With r2SCAN + spin-orbit coupling, we obtain for C14H10MnN6Ni (C2/m) a MAE/V of 0.0012 MJ/m³ and a magnetic anisotropy energy (MAE) of 0.0029 meV per magnetic atom.
Calculations on ZnBe2Te3 (Cc) with r²SCAN yield a polaron-renormalized hole effective mass of 0.49 m₀.
With r²SCAN, we obtain for IrCa3NaO6 (R-3c) a Weiss constant θ of 10 K.
With r2SCAN0, we obtain for jeppeite (Ti6K2O13) (C2/m) a heat of formation of -3.25 eV atom⁻¹.
Calculations on Ir-193 Moessbauer spectrometry of Ir2YCaGe4 (Immm) with r²SCAN yield an iridium quadrupole splitting Δ of -3.21 mm/s, a principal EFG component V_zz at the Ir site of -20.5 ×10²¹ V/m² and an asymmetry parameter of the electric field gradient at Ir of 0.31.
With r2SCAN+rVV10, we obtain for SrBi (P63/mmc) a VLT (10 nm film) of 54 %.
With r²SCAN, we obtain for Ir3RuCr4 (I4/mmm) a magnitude of the Ru quadrupole coupling constant of 22.5 MHz and a highest-frequency Ru NQR line of 6.76 MHz.
With r²SCAN, we obtain for Y3ZnAl (Cmcm) a principal EFG component V_zz at the Zn site of -0.41 ×10²¹ V/m², an asymmetry parameter of the electric field gradient at Zn of 0.12, a magnitude of the Zn quadrupole coupling constant of 1.21 MHz, a highest-frequency Zn NQR line of 0.362 MHz and an asymmetry parameter of the electric field gradient at Al of 0.28.
With r²SCAN, we obtain for Au2CuMn (P4/mmm) a principal EFG component V_zz at the Au site of -5.42 ×10²¹ V/m², an asymmetry parameter of the electric field gradient at Au of 0.00, a magnitude of the Au quadrupole coupling constant of 71.7 MHz and a highest-frequency Au NQR line of 35.9 MHz.
Calculations on PtRh2Ti3 (P4/mmm) with r²SCAN yield a spin-wave velocity v_sw (maximum) of 7.5 km/s.
With r²SCAN, we obtain for Ca2RhPt3Ge4 (P-4m2) a principal EFG component V_zz at the Rh site of -1.45 ×10²¹ V/m².
Calculations on AlPt2Ca (Pmmn) with r²SCAN yield a principal EFG component V_zz at the Pt site of 22.1 ×10²¹ V/m² and an asymmetry parameter of the electric field gradient at Pt of 0.52.
With r²SCAN, we obtain for WO2 (I41md) a V/N of 11.2 Å^3/atom. In experiments on WO2 (P21/c), the volume is 11.09 Å³/atom (diffraction).
Calculations on Ru2Li6O7 (P-1) with r2SCAN shifted to the HSE06 gap yield an α_dir(589 nm) of 35 per μm.
Calculations on AgNiTiS3 (P21/m) with r2SCAN + spin-orbit coupling yield a MAE/V of 0.25 MJ/m³ and a magnetic anisotropy energy (MAE) of 0.17 meV per magnetic atom.
With r²SCAN, we obtain for chalcopyrite GaAgS2 an orientation-averaged linear expansion coefficient α(300 K) of 7.3 ×10⁻⁶ K⁻¹, an average linear CTE (300–1000 K) of 8.1 ×10⁻⁶ K⁻¹, a mean linear CTE at 300 K (full QHA) of 7.6 ×10⁻⁶ K⁻¹ and a Gruneisen constant at 300 K of 0.84. When GaAgS2 (I-42d) is measured, the linear thermal expansion coefficient is 3.33 10⁻⁶/K (chalcopyrite, 301 K, average over axes, X-ray powder diffraction).